Simulation summary

Task: estimate the PBE result for Si4TaW in C2/m, #12 (uniaxially strained by -1.5% along [100]).
Answer: volume 14.1 Å³ per atom

Q: What does r2SCAN+SOC give for Ga5Al3N8 in P3m1?
A: The volume is 11.0 Å³ per atom.

Task: estimate the CHGNet 0.3.0 (machine-learned potential) result for C15 Fe2Y in Fd-3m, #227.
Answer: volume 16.1 Å³ per atom

Task: estimate the PET-OMat-S (machine-learned potential) result for Fe2PtNi5 in Pmmm.
Answer: volume 11.7 Å³ per atom

Task: estimate the PBE result for Ge2Mn9Nd3Sn3 in Amm2, #38.
Answer: volume 19.1 Å³ per atom

Task: estimate the SevenNet-0 (machine-learned potential) result for O6PbSnSr2 in Pmm2, #25.
Answer: volume 15.0 Å³ per atom

Q: What does PBEsol give for GaIn in C2/m, #12?
A: The volume is 22.2 Å³ per atom.

Q: What does PBE give for wurtzite aluminium antimonide (under biaxial strain of +1% in the (0001) plane)?
A: The volume is 30.7 Å³ per atom.
When unstrained AlSb (F-43m) is measured, the volume is 28.86 Å³/atom (diffraction).

Task: estimate the PBE result for Mn2N2Ni3Pd3 in P4mm, #99 (uniaxially strained by -0.8% along [001]).
Answer: volume 12.6 Å³ per atom

Q: What does PBE+D3(BJ) give for GaIn3Se3Te in P3m1, #156?
A: The volume is 29.6 Å³ per atom.

Q: What does SevenNet-0 (machine-learned potential) give for CMnMoN in P-6m2, #187?
A: The volume is 9.6 Å³ per atom.

Task: estimate the PBEsol result for InLa6Mg in P4/mmm, #123.
Answer: volume 31.1 Å³ per atom

Q: What does PBEsol give for Cs4HgP2 in R-3m, #166?
A: The volume is 43.1 Å³ per atom.

Q: What does MACE-MPA-0 (machine-learned potential) give for LuGa2AlO6 in R3?
A: The volume is 10.5 Å³ per atom.

Task: estimate the r²SCAN result for Ge2Si4W3 in Fmm2, #42.
Answer: volume 14.0 Å³ per atom

Task: estimate the PET-OMat-S (machine-learned potential) result for 6H-zinc monosulfide (under biaxial strain of +1.6% in the (0001) plane).
Answer: volume 20.7 Å³ per atom
Measurements on unstrained ZnS (8-layer polytype, P63mc) find a volume of 19.71 Å³/atom (diffraction).